Simulation summary

Experimentally, HgSe (F-43m) has a density of 8.25 g/cm³ (300 K). cubic HgSe (mercury selenide) (I-43m, No. 217) was studied in r2SCAN meta-GGA, where its lattice constant a equals 8.462 Å, its density equals 6.128 g/cm³ and its mean distance to the nearest neighbour equals 2.547 Å.
rhombohedral CdNaF3 (R3c, No. 161) (-2% uniaxial strain along [11-20]) was studied in HSE06 hybrid DFT, where its calculated band gap equals 5.53 eV.
When unstrained H4MnO2Cl2 (C2/m) is measured, the volume is 13.22 Å³/atom (diffraction). monoclinic H4MnO2Cl2 (C2/m, No. 12) (-1.5% uniaxial strain along [001]) was studied in DFT (PBEsol) (remark: not the ground state), where its volume equals 12.6 Å³ per atom.
tetragonal TaScSr2O6 (P4/mmm, No. 123) (on the lattice of Ba2ScTaO6) was studied in DFT (PBEsol) (remark: without LO-TO splitting), where its highest zone-center phonon frequency equals 751 cm⁻¹.
Within r2SCAN meta-GGA, ZnIn2SnSb4 (Fmm2) (remark: doubtful: the gap is so narrow that the bands may be crossed or inverted) is found to have a calculated band gap of 0.04 eV.
Within r2SCAN meta-GGA, orthorhombic Pd4Co2Fe3Mn (Pmm2, No. 25) is found to have a volume of 13.5 Å³ per atom.
Within r2SCAN meta-GGA, trigonal Co2IrLu3 (P-3m1, No. 164) is found to have a density of states within about 0.4 eV of the Fermi level of 0.428 states/eV per atom, a spin polarisation near the Fermi level of -3.61 % and a largest spin moment on one atom of 1.271 μB.
orthorhombic AgNaO2 (Cmcm, No. 63) was studied in HSE06 hybrid DFT, where its calculated smallest direct gap equals 2.523 eV.
Within DFT (PBEsol), orthorhombic ZnLu2Si2 (Immm, No. 71) is found to have a volume of 18.3 Å³ per atom.
Within r2SCAN meta-GGA, cubic Au3Cr (Pm-3m, No. 221) (-1% biaxial strain in the (001) plane) is found to have a mean in-plane stress, positive in tension of -1.110 GPa.
Within r2SCAN meta-GGA, tetragonal TiZrGe2Se2 (P4mm, No. 99) is found to have a density of 6.716 g/cm³, a mean distance to the nearest neighbour of 2.703 Å, a lattice constant a of 3.664 Å, a lattice constant c of 8.147 Å and a mean distance from the Ge site to its 8 nearest neighbours of 2.700 Å.
Within PET-OMAD-S (machine-learned potential), hexagonal Co3Si (P63/mmc, No. 194) (+3% uniaxial strain along [0001]) is found to have a volume of 10.2 Å³ per atom.
Within BLYP+D3, rhombohedral Al3In4P5As2 (R3m, No. 160) (+2% uniaxial strain along [11-20]) is found to have a calculated smallest direct gap of 0.947 eV.
Experimentally, unstrained CdSnO3 (ilmenite, R-3) has a band gap of 3.07 eV. Within evGW@r2SCAN, rhombohedral cadmium metastannate (+2.4% uniaxial strain along [1-100], other dimensions held) is found to have a calculated band gap of 2.77 eV.
monoclinic HgIrSe4 (P2/m, No. 10) was studied in DFT (PBEsol), where its bulk modulus equals 50 GPa.
monoclinic C28H14O6 (P21/c, No. 14) was studied in rVV10, where its mean electron effective mass equals 2.45 electron masses.